Calculated properties

At the r²SCAN+rVV10+SOC level, tetragonal Ba2Ag4InGe3 (space group P-4m2, tetragonal) (on the lattice of Ba2Ag4InSn3) shows a density of electronic states g(E) within roughly 0.2 eV on either side of the Fermi level of 0.503 states/eV per atom.

According to PBEsol, tetragonal CaAg2Se4 (space group I41/a, tetragonal) (at 1 GPa) has a V/N of 23.1 Å³/atom.

At the rMS-RPBEl level, orthorhombic Pb2CdSnSe4 (space group Cmmm, orthorhombic) shows a calculated Eg of 0.00 eV.

According to r2SCAN, V3Al (space group P4/mmm) has a Debye temperature from elastic constants of 526.0 K.

At the r2SCAN level, Nb3Au (space group Pm-3n) (+3% biaxial strain in the (111) plane, other dimensions held) shows a density of electronic states g(E) within roughly 0.2 eV on either side of the Fermi level of 1.492 states/eV per atom and a mean biaxial stress (tension positive) of 10.82 GPa.

At the PET-OMAD-S+D3(BJ) (machine-learned potential) level, monoclinic C2H8N2 (space group P21/c, monoclinic) shows a V/N of 6.5 Å³/atom. Measurements on C2H8N2 (P21/c) find a volume of 7.04 Å³/atom (296 K, diffraction).

At the PBEsol level, tetragonal CdZn4SSe4 (space group I-4m2, tetragonal) shows a Debye temperature from elastic constants of 259.1 K.

At the HSE06+D3 level, monoclinic C8H24In2N2 (space group P21/c, monoclinic) (on the lattice of C8H24Al2N2) shows a ⟨dNN⟩ of 1.217 Å and a mean distance d_avg of the 2 nearest atoms from the In site of 1.716 Å.

According to MEAM (force field), orthorhombic Fe5Al3 (space group Cmmm, orthorhombic) has a V/N of 12.2 Å³/atom.

At the LDA level, orthorhombic MnNF (space group Pmn21, orthorhombic) (at 2 GPa) shows a total magnetic moment per atom of 0.00 Bohr magnetons per atom.

At the r2SCAN level, tetragonal BeHg4Se5 (space group I-4, tetragonal) shows a V/N of 26.5 Å³/atom.

At the PBEsol level, orthorhombic AuCu3 (space group Pmm2, orthorhombic) (remark: doubtful: two programs disagree under PBEsol) shows a real part of the complex refractive index at 589 nm of 1.657 and a real part of the complex refractive index at 193 nm of 1.249.

At the r²SCAN+D3(BJ) level, CuF2 (space group Cmce) (remark: not the ground state) shows a ρ_calc of 5.027 g cm⁻³, a ⟨dNN⟩ of 1.899 Å, an a-axis lattice constant of 5.150 Å, a lattice parameter c of 4.680 Å and a mean distance d_avg of the 4 nearest atoms from the Cu site of 1.899 Å. In experiments on CuF2 (P21/c), the density is 4.85 g/cm³.

At the SevenNet-0+D3(BJ) (machine-learned potential) level, monoclinic CHP5O3 (space group Cc, monoclinic) (remark: doubtful: it relaxed to a cell whose proportions differ from the given one's by over 8%) shows a V/N of 13.0 Å³/atom.

According to PET-OMat-S (machine-learned potential), cubic LiLuNiSn (space group F-43m, cubic) has a lowest optical phonon frequency at Γ (imaginary shown as negative) of 143.4 cm-1.

At the MS1 level, TiNb2Mn3 (space group P4/mmm) shows a density of electronic states g(E) within roughly 0.2 eV on either side of the Fermi level of 0.467 states/eV per atom and a largest atomic spin magnetic moment of 0.001 Bohr magnetons.

According to r2SCAN, monoclinic La8Bi2Te4SeS (space group C2/m, monoclinic) has a compression modulus of 59 GPa.

According to r2SCAN, MgAl2O4 (space group Cmcm) (+1.2% biaxial strain in the (001) plane) has a maximum distance from Al to its first-shell neighbors of 1.997 Å and an out-of-plane strain ε⊥ for the (001) orientation of -0.609 %.

At the r2SCAN level, Fe5Ge (space group P-3m1) (no spin) shows a density of electronic states g(E) within roughly 0.2 eV on either side of the Fermi level of 1.922 states/eV per atom and an energy relative to the ferromagnetically initialized state of 950.2 meV per Fe atom.

According to r²SCAN+D3(BJ), triclinic C4H5N3O2 (space group P1, triclinic) has an electron effective mass m* of 2.65 m₀.

According to LDA, Ti2CoPt2CuAl2 (space group P-4m2) (remark: not the ground state) has a density of electronic states g(E) within roughly 0.2 eV on either side of the Fermi level of 0.721 states/eV per atom, a spin polarisation in the vicinity of the Fermi level of -17.52 % and a largest atomic spin magnetic moment of 1.123 Bohr magnetons.

According to PBEsol, MnIrCoSn (space group F-43m) (+2% uniaxial strain along [110], other dimensions held) has a density of electronic states g(E) within roughly 0.2 eV on either side of the Fermi level of 0.280 states/eV per atom, a Fermi-surface average of vF of 5.911 10⁵ m/s, a spin polarisation in the vicinity of the Fermi level of 85.81 %, a largest atomic spin magnetic moment of 3.428 Bohr magnetons, an energy relative to the unstrained structure of 5.401 meV/atom and a σ (uniaxial, tension positive) of 6.100 GPa.

According to r²SCAN-L, tetragonal Pt5GaAs (space group P4/mmm, tetragonal) (remark: doubtful: it includes the strain energy of another functional's geometry) has a formation energy from the elements of -0.32 eV atom⁻¹.

According to PBEsol, orthorhombic Sr2Fe3O5 (space group Cmmm, orthorhombic) (spins alternating (001) planes) has a total magnetic moment per atom of 0.00 Bohr magnetons per atom.